Computed values

Within r²SCAN+U, SrAu2O4 (I41/a) is found to have a mean atomic volume of 14.0 Å^3/atom. Measurements on SrAu2O4 (I41/a) find a volume of 13.88 Å³/atom (diffraction).

Within r²SCAN, Na3Mg2SbS6 (C2/m) is found to have a density of 2.97 g cm⁻³, an energy relative to competing phases of -12 meV/atom and an E_coh per atom of 3.44 eV atom⁻¹.

Within HSE06, LiHf2N3 (Cmcm) is found to have a highest principal lattice thermal conductivity at 300 K from the Peierls–Boltzmann equation with the HSE06 hybrid functional of 24.62 W/mK and a κ_L enhancement of the isotopically pure crystal over natural abundance at 300 K in HSE06 of 0.69 %.

Within r²SCAN+U, Cs2Fe2ZrMo6O24 (P-1) is found to have a highest magnetic moment on any atom of 4.03 μB, a magnetisation μ_0M of 0.00 T and an energy of the lowest non-ferromagnetic order relative to the ferromagnetic state of -3 meV per magnetic atom.

CaBiTaO5 (Pbca) was studied in r²SCAN, where its G-modulus equals 42 GPa and its Young's modulus equals 106 GPa.

Zr4Ta2C5 (C2/m) was studied in r²SCAN, where its G-modulus equals 158 GPa and its Young's modulus equals 382 GPa.

Na2CuFeO4 (P2/m) was studied in r²SCAN+U, where its G-modulus equals 80 GPa and its Young's modulus equals 199 GPa.

Ga4V2O9 (C2/m) was studied in r²SCAN+U, where its density equals 5.40 g cm⁻³ and its energy relative to competing phases equals 5 meV/atom.

Within HSE06, pyrochlore La2Ti2O7 (Fd-3m) is found to have a high-frequency dielectric constant of 5.04, a frequency of the lowest-lying optic mode at the zone centre of -112 cm^-1 and a highest phonon frequency at Γ with the non-analytical term correction of 733 cm^-1.

Within r²SCAN+U, the MgAlCrO4 spinel (110) surface (Imma) is found to have an ionization potential of 5.19 eV.

Within r²SCAN, NaNd5Se8 (I-4) (remark: 4f levels left out) is found to have a computed Kane parameter E_p for the transition across the lowest direct bandgap of 0.41 eV.

Within r²SCAN+rVV10, defect chalcopyrite HgIn2Te4 (I-4) is found to have a κ_L along a at 300 K (BTE, r2SCAN) of 1.53 W/mK, a r2SCAN lattice thermal conductivity κ_L in the b direction at 300 K from the phonon Boltzmann equation of 1.53 W/mK, a c-axis lattice thermal conductivity at 300 K from the Boltzmann transport equation with r2SCAN of 1.45 W/mK, a phonon MFP at 50% of cumulative κ_L at 300 K from the Boltzmann transport equation with r2SCAN of 54.5 nm, a κ_L (avg., isotopically pure, 300 K, r2SCAN-BTE) of 1.51 W/mK and a fractional four-phonon contribution to the inverse lifetime of heat-carrying phonons at 300 K from Boltzmann transport theory at the r2SCAN level of 17.0 %.